Computed values

Task: estimate the DFT (PBEsol) result for A15 Nb3Pt (uniaxial strain ∥ [110]: +2%).
Answer: average volume per atom 17.0 A^3/atom
Experimentally, unstrained Nb3Pt (Pm-3n) has a volume of 16.96 Å³/atom (diffraction).

Task: estimate the PBE+D3 result for ordered In0.25Ga0.75As0.5Sb0.5 (Cmm2) (under biaxial strain of +2% in the (001) plane).
Answer: average volume per atom 28.6 A^3/atom